[HSE06@PBE] cubic ordered Ge0.5Sn2.5N4 (F-43m), +1.5% uniaxial strain along [001]: calculated direct gap Eg,dir = 1.338 eV
[GW (G0W0 from LDA)] CuAu-ordered Al0.5Ga0.5As: calculated direct gap Eg,dir = 1.277 eV
[HSE06@PBE] trigonal ordered In0.5Ga0.5N (P3m1), +2% biaxial strain in the (0001) plane: calculated direct gap Eg,dir = 1.284 eV [expt.: In0.5Ga0.5N (alloy, wurtzite, P63mc): band gap = 1.75 eV (film, 295 K, optical absorption)]
[r²SCAN] KLaZrTiO6 (I-4): calculated direct gap Eg,dir = 3.082 eV
[LAK] KLaSn2O6 (P4/mmm), +2% uniaxial strain along [001]: calculated direct gap Eg,dir = 3.025 eV
[HSE06] wurtzite AlSb (P63mc): calculated direct gap Eg,dir = 1.557 eV [expt.: AlSb (zincblende, F-43m): smallest direct gap = 2.22 eV (298 K, electroreflectance)]
[GGA-PBEsol] wurtzite GaAs (P63mc): calculated direct gap Eg,dir = 0.387 eV [expt.: GaAs (zincblende, F-43m): band gap = 1.42 eV (300 K, spectroscopic ellipsometry)]
[GW (G0W0 from PBE)] trigonal ordered MoSe0.5Te1.5 (P3m1), -0.5% biaxial strain in the (0001) plane: calculated direct gap Eg,dir = 1.149 eV
[HSE06@PBE] SrAu2Se4 (I41/a): calculated direct gap Eg,dir = 0.954 eV
[r²SCAN] orthorhombic ordered Ge0.375Si0.625 (Cmm2), at 6 GPa: calculated direct gap Eg,dir = 0.496 eV
[PBE+D3] Al2PAs (R3m), on the lattice of Ga2PAs: calculated direct gap Eg,dir = 2.127 eV
[HSE06] tetragonal ordered Sc0.5Ga0.5N (P4/mmm): calculated direct gap Eg,dir = 1.528 eV
[HSE06] monoclinic AlPS2Te2 (C2): calculated direct gap Eg,dir = 1.052 eV
[HSE06] rhombohedral ScBi2GaO6 (R-3), on the lattice of ScBi2AlO6: calculated direct gap Eg,dir = 3.828 eV
[B3LYP] tetragonal ordered Hf0.5Ti0.5O2 (P-421m): calculated direct gap Eg,dir = 4.215 eV
[GGA-PBE] tetragonal ordered Sr0.5Ca0.5ZrO3 (P4/mmm): calculated direct gap Eg,dir = 3.644 eV
[HSE06] 2H-SnS2 (P-3m1), -1.6% biaxial strain in the (0001) plane: calculated direct gap Eg,dir = 2.691 eV [expt.: unstrained SnS2 (CdI2 type, P-3m1): smallest direct gap = 2.88 eV (single crystal, forbidden direct transitions, optical absorption)]
[MS2] monoclinic ordered InSe0.25S0.75 (Pm), +2.4% shear strain between [001] and [010]: calculated direct gap Eg,dir = 1.683 eV
[B3LYP] zincblende ZnSe: calculated direct gap Eg,dir = 2.533 eV [expt.: band gap = 2.67 eV (300 K, direct)]
[AM05] RuNiCl6, 2D form: calculated direct gap Eg,dir = 0.419 eV
[HSE06@PBE] sinoite (Si2N2O): calculated direct gap Eg,dir = 6.398 eV
[HSE06@PBE] TaNbO5 (Pmn21): calculated direct gap Eg,dir = 4.773 eV
[GGA-PBE] GeSiO4 (Cmmm), -2% uniaxial strain along [100]: calculated direct gap Eg,dir = 2.792 eV
[PBE0] monoclinic Sc2AlGaSiO8 (Cm): calculated direct gap Eg,dir = 6.425 eV
[HSE06@PBE] tetragonal ordered Na0.5Li0.5BO2 (I-4), -2.4% uniaxial strain along [110]: calculated direct gap Eg,dir = 8.610 eV
[LDA] orthorhombic FeB2 (Pnma): calculated direct gap Eg,dir = 0.591 eV
[HSE06@PBE] alpha-Ga4GeO8: calculated direct gap Eg,dir = 4.104 eV
[LDA (VWN)] trigonal CaCd3Zn2S6 (P3m1): calculated direct gap Eg,dir = 1.256 eV
[HSEsol] zincblende AlP (F-43m), -4.5% uniaxial strain along [110]: calculated direct gap Eg,dir = 3.820 eV [expt.: unstrained AlP (F-43m): smallest direct gap = 3.62 eV]
[LAK] rhombohedral ordered Cd0.5Hg0.5S0.5Se0.5 (R3m): calculated direct gap Eg,dir = 0.350 eV
[LAK] Na2Pt (P63/mmc), +1.5% biaxial strain in the (10-10) plane: calculated direct gap Eg,dir = 0.537 eV
[GGA-PBEsol] monoclinic HfSiO4 (P21): calculated direct gap Eg,dir = 2.718 eV